Computed values

As measured, NbN (Fm-3m) has a volume of 10.57 Å³/atom (diffraction). PET-OMat-S (machine-learned potential) predicts that NbN (P63mc) has a volume of 13 Å³/atom.
LDA predicts that BiSbSe3 (R3m, rhombohedral) has an elastic constant C44 of 35.82 GPa and a Poisson's ratio (Hill average) of 0.243.
PET-OMAD-S+D3(BJ) (machine-learned potential) predicts that MgCdPI (P3m1, trigonal) (remark: without LO-TO splitting) has a top optical phonon of 399 cm-1.
r²SCAN predicts that Zr3NbO8 (Pmmm, orthorhombic) (remark: doubtful) has a density of states within about 0.4 eV of the Fermi level of 0.330 states/eV per atom.
PET-MAD-S 1.6 (machine-learned potential) gives SnP3 (R-3m, rhombohedral) (pressurized to 2 GPa) a lowest optical phonon at the zone centre (negative if imaginary) of 78.14 cm⁻¹.
PBE+D3(BJ) predicts that PbGeCl6 (P312) has an energy of formation of -1.0 eV/atom.
PET-OMat-S (machine-learned potential) predicts that ScNbFe4 (P-6m2, hexagonal) (pressurized to 2.5 GPa) has a volume of 13 Å³/atom.
rigid-ion Morse (force field) predicts that TiSiO4 (Cmmm, orthorhombic) (under uniaxial strain of +2% in the [001] direction) has an energy relative to the unstrained cell of 3.849 meV/atom and a uniaxial stress, positive in tension of 6.463 GPa.
PBEsol predicts that cubic perovskite PbZrO3 has a calculated band gap of 2.3 eV.
HSE03 predicts that VSeS (P-6m2, hexagonal) (keeping the WSeS lattice) has a net moment of 0.3 μB/atom.
LDA predicts that PbSiC2 (P-4m2, tetragonal) has a volume of 14 Å³/atom.
AM05+U gives ErGa3 (Pm-3m, cubic) (pressurized to 5 GPa) a net moment of 0.7 μB/atom.
CHGNet 0.3.0 (machine-learned potential) gives InAl5N6 (Cm) (-1.2% biaxial strain in the (100) plane) an energy relative to the unstrained cell of 2.442 meV/atom and a mean in-plane stress, positive in tension of -2.898 GPa.
PET-OMat-S (machine-learned potential) gives wurtzite InAs (P63mc) (+1% biaxial strain in the (11-20) plane, other dimensions held) a lowest optical phonon at the zone centre (negative if imaginary) of 42.33 cm⁻¹.
r2SCAN+D3(BJ) predicts that AlB3N4 (Imm2) (at 3 GPa) (remark: doubtful) has a mean electron mass of 0.83 m_e.
In the lab, ZnSe (P63mc) shows a volume of 22.39 Å³/atom (diffraction). PBEsol gives wurtzite ZnSe (P63mc, hexagonal) a volume of 22 Å³/atom.
r²SCAN gives NiClI (R3m, rhombohedral) (pressurized to 1 GPa) a net moment of 0.7 μB/atom.
PBEsol gives ordered W0.8Mo0.2 (R-3m, rhombohedral) (under biaxial strain of -1% in the (0001) plane) a lowest optical phonon at the zone centre (negative if imaginary) of 165.4 cm⁻¹.
rigid-ion Morse (force field) predicts that Zr3GeO8 (I-42m, tetragonal) (under uniaxial strain of -0.5% in the [100] direction) has an energy relative to the unstrained cell of -21.94 meV/atom and a uniaxial stress, positive in tension of 7.998 GPa.
CHGNet 0.3.0 (machine-learned potential) predicts that an ultrathin sheet of SnSSe (uniaxially strained in-plane by -0.75%, normal to a shortest lattice vector) has an energy relative to the unstrained cell of 0.164 meV/atom and a uniaxial stress, positive in tension of -0.145 N/m.
BLYP predicts that Zr3Si3Sb8 (P-6) has a density of states within about 0.4 eV of the Fermi level of 0.601 states/eV per atom.
PBE gives CuAu-ordered CuInSe2 (under uniaxial strain of +3% in the [001] direction) a lowest optical phonon at the zone centre (negative if imaginary) of 53.60 cm⁻¹.
rev-vdW-DF2 predicts that CdSnO2 (P4mm, tetragonal) has a density of 6.272 g/cm³, a mean distance to the nearest neighbour of 2.224 Å, a lattice constant a of 3.974 Å, a lattice constant c of 4.410 Å and a mean distance from the Cd site to its 4 nearest neighbours of 2.235 Å.
In the lab, unstrained MgAg (Pm-3m) shows a volume of 18.16 Å³/atom (diffraction). SevenNet-l3i5 (machine-learned potential) gives MgAg (R-3m, rhombohedral) (under biaxial strain of -4.5% in the (0001) plane) a volume of 18 Å³/atom.